First-principles data

We ran DFT (LDA) on BaSrTe2O6 (space group Pm, no. 6) (+1% biaxial strain in the (001) plane) and found that its lattice parameter along the a axis is 4.347 angstrom, its cell length b is 5.903 angstrom, its lattice constant c is 6.804 angstrom, its D_calc is 5.705 g/cm³, its average nearest-neighbor distance ⟨d_NN⟩ is 2.038 angstrom and its minimum distance from O to its nearest neighbors is 1.879 angstrom.
We ran DFT-PBEsol on indium (space group Fm-3m, no. 225) and found that its D(E) averaged from about 0.2 eV below to about 0.2 eV above E_F is 0.456 states/eV per atom and its mean Fermi speed is 14.56 10⁵ m/s.
We ran WC on BiRuO3 (space group R3c, no. 161) and found that its volume per atom is 12 Å³ per atom.
We ran DFT (LDA) on Hf2SnSiO8 (space group I-4m2) (remark: doubtful: it includes the strain energy of another functional's geometry) and found that its formation energy per atom is -3.1 eV per atom.
We ran DFT-PBEsol on ordered InP0.4As0.6 (space group R3m, no. 160) (remark: without LO-TO splitting) and found that its ω_max(Γ) is 316 cm-1.
We ran rev-vdW-DF2 on WMo3SeTe7 (space group P3m1, no. 156) (+0.75% biaxial strain in the (0001) plane) and found that its CBM effective mass is 0.46 m_e.
We ran optB88-vdW on MnFeCoSn (space group F-43m, no. 216) (on the lattice of MnFeCoGa) and found that its magnetization M is 1.0 Bohr magnetons per atom. Measurements on unstrained MnFeCoSn (alloy, F-43m) find a saturation moment per atom of 1.01 μB (SQUID magnetometry).
We ran DFT-PBE on a sheet of CuI and found that its IP is 4.8 eV.
When A15 Ti3Ir (space group Pm-3n, no. 223) (-2.4% uniaxial strain along [111]) is calculated with DFT-PBE, the calculated band gap is 0.0 eV. Experimentally, unstrained Ti3Ir (A15, Pm-3n) has a band gap of 0 eV (a metal, no gap).
When TaV3O8 (space group Cmmm, no. 65) is calculated with DFT-PBE, the volume per atom is 11 Å³ per atom.
When MnCo7 (space group P4/mmm) (+2% biaxial strain in the (110) plane) is calculated with DFT-PBE, the volume per atom is 12 Å³ per atom.
When tetragonal potassium hexabromotellurate is calculated with DFT (r2SCAN), the CBM effective mass is 0.63 m_e.